Simulation summary

crystal & symmetry & system & experimental value & theory & remark & result \\
\hline
monoclinic GaAlO$_3$ & - & - & - & DFT (PBEsol) & - & average volume per atom 9.9 Å³ per atom \\
tetragonal tungsten digermanide (WGe$_2$) & I4/mmm, No. 139 & neutral vacancy on the W sublattice, 48-atom host supercell & - & r2SCAN meta-GGA & - & electronic DOS in a window of about ±0.4 eV centered on the Fermi energy 0.179 states/eV per atom \\
TaN & P-62m & (10-11) surface, 4.9 Å film & - & SevenNet-0 (machine-learned potential) & - & E$_{surf}$ 1.41 J m-2 \\
orthorhombic ordered W$_{0.5}$Mo$_{0.5}$ & Cmmm, No. 65 & - & - & DFT-LDA & - & average volume per atom 15.3 Å³ per atom \\
FeCoNi & I4mm & (100) surface, 6.1 Å film & - & DFT (PBEsol) & - & work function φ 4.48 eV \\
Nb2MoReS8 & Pmm2 & - & - & r2SCAN+rVV10 & doubtful & electronic DOS in a window of about ±0.4 eV centered on the Fermi energy 0.228 states/eV per atom \\
cubic CoNi$_3$Al$_4$ & Im$\bar{3}$m, No. 229 & B-for-Al substitution, substitution level 1/16 & - & PET-OMat-S (machine-learned potential) & - & substitution energy 2.23 eV \\
LaAlO3 & I4/mcm & (100) surface, 5.4 Å film & - & DFT (PBE) & - & E$_{surf}$ 1.03 J m-2 \\
hexagonal W$_2$MoN$_3$ & P$\bar{6}$m2, No. 187 & (11$\bar{2}$0) surface plane, 4.3 Å thick layer & - & DFT (PBEsol) & - & electronic DOS in a window of about ±0.2 eV centered on the Fermi energy 0.636 states/eV per atom \\
rhombohedral ordered CuIn$_{0.5}$Al$_{0.5}$O$_2$ & R$\bar{3}$m, No. 166 & neutral vacancy on the Cu sublattice, 32-atom supercell, referenced to the pure elements & - & MACE-MPA-0 (machine-learned potential) & - & formation energy E$_f$ 0.84 eV \\
monoclinic ordered K$_{0.5}$Li$_{0.5}$TaO$_3$ & C2, No. 5 & neutral vacancy on the Ta sublattice (site 1 of 2), 30-atom host supercell & - & DFT (PBEsol) & doubtful: the moment doesn't fit the electron count, so bands are partly filled on this k-mesh & total spin magnetic moment of the cell 3.426 μ_B; maximum spin magnetic moment on a single atom 0.661 μ_B \\
CdCl2 & R-3m & sheet, 2 layers & - & PBEsol+D3 & - & VBM depth below vacuum 8.08 eV \\
MoAl12 & Im-3 & (001) surface, 3.8 Å film & - & r2SCAN meta-GGA & - & electronic DOS in a window of about ±0.2 eV centered on the Fermi energy 0.629 states/eV per atom \\
shandite Co$_3$Sn$_2$S$_2$ & - & Br-for-S substitution, substitution level 1/8 & - & DFT (PBE) & - & total spin magnetic moment of the cell 5 μ_B; maximum spin magnetic moment on a single atom 0.588 μ_B \\
trigonal Ge$_4$SiC$_3$ & P3m1, No. 156 & - & - & PW91 & - & electronic DOS in a window of about ±0.2 eV centered on the Fermi energy 0.168 states/eV per atom \\
monoclinic Nb$_3$Mo$_4$ & C2/m, No. 12 & (110) surface plane, 9.2 Å thick layer & - & DFT (PBEsol) & - & work function φ 3.85 eV \\
monoclinic ordered Mg$_{0.5}$Zn$_{0.5}$O & C2/m, No. 12 & (010) surface plane, 4.5 Å thick layer & - & DFT (PBEsol) & - & ⟨d$_{NN}$⟩ 2.022 Å; slab thickness between the outermost nuclei 2.939 Å; minimum interatomic distance 1.982 Å \\
orthorhombic sodium tantalate (NaTaO$_3$) & Cmcm, No. 63 & (100) surface plane, 10.8 Å thick layer & - & CHGNet 0.3.0 (machine-learned potential) & - & E$_{surf}$ 0.31 J m-2 \\
Bi2Te2S & - & sheet & - & PBE0@PBE & - & theoretical band gap E$_g$ 2.02 eV \\
orthorhombic bismuth selenoiodide (BiSeI) & Pnma, No. 62 & - & volume = 32.34 Å³/atom (293 K, diffraction) & DFT-LDA & - & average volume per atom 30.4 Å³ per atom \\
monoclinic ordered RuGe$_{0.5}$Si$_{0.5}$ & P2$_1$, No. 4 & (100) surface plane, 14.3 Å thick layer & - & DFT (PBE) & doubtful: it includes the strain energy of another functional's geometry & E$_{surf}$ 1.76 J m-2 \\
RbFe2Bi2 & I4/mmm & - & - & DFT (PBEsol) & - & a 3.556 Å; lattice constant c 19.27 Å \\
monoclinic Sc$_3$AlIn$_2$N$_6$ & C2/m, No. 12 & (100) surface plane, 4.7 Å thick layer & - & DFT (PBE) & doubtful: it includes the strain energy of another functional's geometry & E$_{surf}$ 1.87 J m-2 \\
chalcopyrite silver aluminum selenide & - & - & volume = 23.83 Å³/atom (diffraction) & r2SCAN meta-GGA & - & average volume per atom 24.6 Å³ per atom \\
InGaAsSb & R3m & (11-20) surface, 8.8 Å film & - & LAK & doubtful: it includes the strain energy of another functional's geometry & E$_{surf}$ 0.54 J m-2 \\
orthorhombic ordered In$_{0.2}$Ga$_{0.2}$Al$_{0.6}$As & Imm2, No. 44 & (100) surface plane, 4.1 Å thick layer & - & PET-OMAD-S (machine-learned potential) & - & E$_{surf}$ 0.60 J m-2 \\
HfTiN & Pmn21 & (010) surface, 10.3 Å film & - & DFT (PBE) & - & electronic DOS in a window of about ±0.2 eV centered on the Fermi energy 0.909 states/eV per atom \\
orthorhombic Sr$_3$Ir$_2$O$_7$ & Ccce, No. 68 & - & - & r2SCAN meta-GGA & doubtful & electronic DOS in a window of about ±0.4 eV centered on the Fermi energy 0.509 states/eV per atom \\
trigonal Al$_5$GaN$_6$ & P31m, No. 157 & Cd-for-Al substitution (site 2 of 2), 20% Cd doping & - & RPBE & - & maximum spin magnetic moment on a single atom 0.231 μ_B \\
tetragonal SrNi$_2$As$_2$ & I4/mmm, No. 139 & neutral vacancy on the Ni sublattice, +1.2% biaxial epitaxial strain on (001) (ordered-phase indexing), 25-atom simulation cell, elemental phases as reference & - & SevenNet-l3i5 (machine-learned potential) & - & formation energy E$_f$ 0.65 eV \\
tetragonal ordered Sc$_{0.5}$Al$_{0.5}$N & P4/mmm, No. 123 & - & - & HSE06 hybrid DFT & - & theoretical band gap E$_g$ 1.81 eV \\
trigonal Zn$_6$S$_5$Se & P3m1, No. 156 & neutral vacancy on the Zn sublattice (site 4 of 6), 36-atom host supercell & - & DFT (PBE) & - & mean outward relaxation of the nearest neighbours around the defect -0.010 Å; maximum atomic displacement in the host lattice 0.093 Å \\